When SnSi2GeO8 (space group P-4m2) is calculated with LDA, the ΔHf is -2.22 eV per atom.
We ran PBEsol on Si3Ge2Sn (space group P3m1, No. 156) (-1% uniaxial strain along [1-100]) and found that its N(E) within ~0.2 eV of EF is 0.091 states/eV per atom.
When TiRu3O8 (space group P2/m, No. 10) is calculated with r²SCAN, the N(E) within ~0.4 eV of EF is 0.530 states/eV per atom.
Experiment gives unstrained Fe0.25Pt0.75 (alloy, Fm-3m) a saturation moment per atom of 0.94 μB (4.2 K, magnetization). When FePt3 (space group P4/mmm, No. 123) (+1.6% uniaxial strain along [001]) is calculated with PBEsol, the net spin moment is 0.00 Bohr magnetons per atom.
When ordered In0.25Ga0.75S (space group P3m1, No. 156) (on the lattice of InGa3Se4) is calculated with PBE+D3(BJ), the bulk modulus K is 12 GPa.
When a two-dimensional (2D) nanosheet of TaWS4 (-1.5% biaxial strain in its plane) is calculated with PBEsol, the N(E) within ~0.2 eV of EF is 0.445 states/eV per atom.
We ran PBEsol on YRu2RhSi2 (space group Cmmm, No. 65) (+2.25% shear strain between [100] and [001]) and found that its computed energy band gap is 0.00 eV.
When PdIr (space group R-3m, No. 166) (+1.2% biaxial strain in the (0001) plane) is calculated with r²SCAN, the Fermi-surface average of vF is 4.160 10⁵ m/s, the strain energy Es is 6.823 meV per atom and the direction-averaged in-plane stress σip (positive for tension) is 6.109 GPa.